| Formula | Space group | Case | Theory | Remark | Result | experiment |
|---|---|---|---|---|---|---|
| BaScLiSSe₂ | Cmcm, no. 63 | biaxial ε∥ = +2%, (100) plane | HISS | - | mean atomic volume 24.0 Å3/atom | - |
| Rh₄Cu | I4/m, no. 87 | - | rMS-RPBEl | - | near-Fermi-level density of states (DOS, window half-width ≈ 0.4 eV) 1.226 states/eV per atom | - |
| ZrIn₂Zn | I4/mmm, no. 139 | - | WC | - | near-Fermi-level density of states (DOS, window half-width ≈ 0.2 eV) 0.706 states/eV per atom; mean Fermi speed 4.668 10⁵ m/s | - |
| γ′-Co₄N | - | biaxial ε∥ = +2.4%, (001) plane | SevenNet-l3i5 (machine-learned potential) | - | lowest optical-branch frequency at the BZ center (negative for an imaginary mode) 78.67 cm^-1 | - |
| AsSCl | P3m1, no. 156 | - | DFT (LDA) | - | electron effective mass m* 0.46 mₑ | - |
| LaCu₂Al | P6₃/mmc, no. 194 | - | WC | - | near-Fermi-level density of states (DOS, window half-width ≈ 0.2 eV) 0.858 states/eV per atom | - |
| Rb₂PtSe₂ | Immm, no. 71 | biaxial ε∥ = +2.4%, (100) plane | DFT-HSE06 | - | lowest optical-branch frequency at the BZ center (negative for an imaginary mode) 44.48 cm^-1 | - |
| CMn₂ | P3̄m1, no. 164 | using the CV₂ cell parameters | DFT-PBEsol | - | lowest optical-branch frequency at the BZ center (negative for an imaginary mode) 165.2 cm^-1 | - |
| InNbO4 | P2/c | at 4 GPa | CHGNet 0.3.0 (machine-learned potential) | - | mean atomic volume 12.3 Å3/atom | InNbO4 (P2/c) at ambient pressure: volume 11.96 Å³/atom (diffraction) |
| Ca₃GaO | Pm3̄m, no. 221 | biaxial ε∥ = +1.6%, (001) plane | DFT-PBEsol | doubtful: the k-mesh, or the interpolation on it, may be too coarse; without LO-TO splitting | highest phonon wavenumber at q = 0 (without LO–TO splitting) 330 cm^-1 | - |
| PtAg₃ | Pm3̄m, no. 221 | [111] axis strained by +3%, remaining dimensions unchanged | DFT-r2SCAN | - | near-Fermi-level density of states (DOS, window half-width ≈ 0.2 eV) 0.276 states/eV per atom; mean Fermi speed 10.01 10⁵ m/s; total energy per atom referenced to zero strain 9.117 meV per atom; uniaxial normal stress (compression negative) 5.600 GPa | - |
| V₂Ni | Fmmm, no. 69 | biaxial ε∥ = +1%, (010) plane | DFT-HSE06 | without LO-TO splitting | highest phonon wavenumber at q = 0 (without LO–TO splitting) 304 cm^-1 | - |
| GaAl₄AsSb₄ | R3m, no. 160 | biaxial ε∥ = +1.5%, (0001) plane | HISS | - | calculated band gap 0.64 eV | - |
| Ag2GeTe2O | Cmc21 | - | DFT-r2SCAN | - | mean atomic volume 26.3 Å3/atom | - |
| La₃YS₆ | P3m1, no. 156 | biaxial ε∥ = -1%, (112̄0) plane | DFT-r2SCAN | - | total energy per atom referenced to zero strain 1.040 meV per atom; mean in-plane stress σ∥ (positive = tensile) -0.650 GPa | - |
| BeCd2Te3 | P3m1 | -2.4% biaxial strain in the (0001) plane | DFT-r2SCAN | - | lattice parameter a 4.307 Å; c-axis lattice parameter 22.37 Å; density ρ 5.698 g cm⁻³; mean nearest-neighbour (NN) spacing 2.626 Å; shortest Cd–neighbor distance in the first coordination shell 2.769 Å; longest Cd bond length in the first coordination shell 2.804 Å | - |